Computed values

crystal  space group  system  theory  mean atomic volume [A^3/atom]  measured
delafossite ScCuO2  R-3m, #166  -  PET-OMat-S (machine-learned potential)  13  volume 12.75 Å³/atom (diffraction)
stishovite (SiO2)  P42/mnm  -  BKS (force field)  8  volume 7.75 Å³/atom (diffraction)
Li  Im-3m  -1.5% biaxial strain in the (001) plane  DFT (PBEsol)  20  unstrained Li (Im-3m): volume 21.61 Å³/atom (293 K, diffraction)
antifluorite Li2S  Fm-3m  -2.4% biaxial strain in the (111) plane  DFT (PBEsol)  15  unstrained Li2S (Fm-3m): volume 15.62 Å³/atom (diffraction)
hexagonal AlCu  P63/mmc, #194  -  DFT (r2SCAN)  15  AlCu (C2/m): volume 14.03 Å³/atom (diffraction)
rhombohedral GeTe  -  under 2 GPa pressure  DFT (r2SCAN)  26  GeTe (Fm-3m) at ambient pressure: volume 27.27 Å³/atom (diffraction)
trigonal GeSSe  P3m1, #156  -  r2SCAN+D3(BJ)  21  -
pyrite-type OsS2  Pa-3  -  PET-OMAD-S (machine-learned potential)  15  volume 14.79 Å³/atom (diffraction)
Ruddlesden-Popper Ba2SnO4  I4/mmm, #139  -  DFT (r2SCAN)  16  volume 16.17 Å³/atom (diffraction)
tetragonal MoTaW2  P4/mmm, #123  -  PET-OMAD-S (machine-learned potential)  16  -
L12 MgAg3  Pm-3m  -2.4% biaxial strain in the (001) plane  PET-OMat-S (machine-learned potential)  18  unstrained MgAg3 (Pm-3m): volume 17.34 Å³/atom (diffraction)
AlB2-type ScB2  -  under 5 GPa pressure  DFT (PBEsol)  10  ScB2 (P6/mmm) at ambient pressure: volume 10.08 Å³/atom (diffraction)